First-principles data

Ac3NCl6 in P-1 was studied in r2SCAN+rVV10, where its volume equals 28.6 Å³ per atom.
Al8Cu4Mg in I4/mmm, No. 139 was studied in r2SCAN meta-GGA, where its volume equals 14.8 Å³ per atom.
Fe6Ga2C in P4/mmm was studied in r2SCAN meta-GGA, where its volume equals 11.6 Å³ per atom.
Within r2SCAN meta-GGA, Zr3P2 in Pnma, No. 62 is found to have a volume of 18.8 Å³ per atom.
CrTiP2O8 in P1, No. 1 was studied in r2SCAN+U, where its volume equals 12.3 Å³ per atom.
SnAl3Pt2Ca2 in Cm, No. 8 was studied in r2SCAN meta-GGA, where its volume equals 20.4 Å³ per atom.
Within r2SCAN+rVV10, MgRbAsCl6 in P312, No. 149 is found to have a volume of 29.1 Å³ per atom.
Zr4Rh5Ir in C2/m was studied in r2SCAN meta-GGA, where its volume equals 16.7 Å³ per atom.
Ni2GdO4 in Fd-3m, No. 227 was studied in r2SCAN+U, where its volume equals 11.9 Å³ per atom.
Within r2SCAN meta-GGA, Mo3W2Nb in Imma, No. 74 is found to have a volume of 16.1 Å³ per atom.
Within r2SCAN+rVV10, C6H6AgN3O4 in P21/c, No. 14 is found to have a volume of 9.8 Å³ per atom. As measured, it has a volume of 10.22 Å³/atom (298 K, diffraction).
Within r2SCAN+rVV10, Cd2Ge2As3P in C2 is found to have a volume of 24.2 Å³ per atom.
AuCa2SrBa in P4/mmm, No. 123 was studied in r2SCAN meta-GGA, where its volume equals 44.6 Å³ per atom.
Within r2SCAN meta-GGA, Rh6NiMo5 in Immm, No. 71 is found to have a volume of 14.1 Å³ per atom.
Within r2SCAN meta-GGA, LaCsP4O12 in P21, No. 4 is found to have a volume of 16.5 Å³ per atom. In experiments on it, the volume is 16.23 Å³/atom (293 K, diffraction).
Eu3Pt7B2 in R-3m was studied in r2SCAN meta-GGA, where its volume equals 17.0 Å³ per atom. As measured, it has a volume of 16.95 Å³/atom (293 K, diffraction).
Within r2SCAN meta-GGA, Cr23C6-type Ni20Hf3B6 is found to have a volume of 10.2 Å³ per atom.
Nb2AuC in R3m was studied in r2SCAN meta-GGA, where its volume equals 15.0 Å³ per atom.
USc2S4 in Cmcm, No. 63 was studied in r2SCAN meta-GGA, where its volume equals 20.7 Å³ per atom.
Ba2Au4InGe3 in P-4m2 was studied in r2SCAN meta-GGA, where its volume equals 23.6 Å³ per atom.
Ga7Sr in C2/m, No. 12 was studied in r2SCAN meta-GGA, where its volume equals 21.1 Å³ per atom.
Within r2SCAN meta-GGA, ZnNbSc2 in P4/mmm, No. 123 is found to have a volume of 19.5 Å³ per atom.
PdK2Cl2F4 in I4/mmm, No. 139 was studied in r2SCAN meta-GGA, where its volume equals 18.8 Å³ per atom.
Cd(NH3)2Cl2 in C2/m was studied in r2SCAN+rVV10, where its volume equals 11.8 Å³ per atom.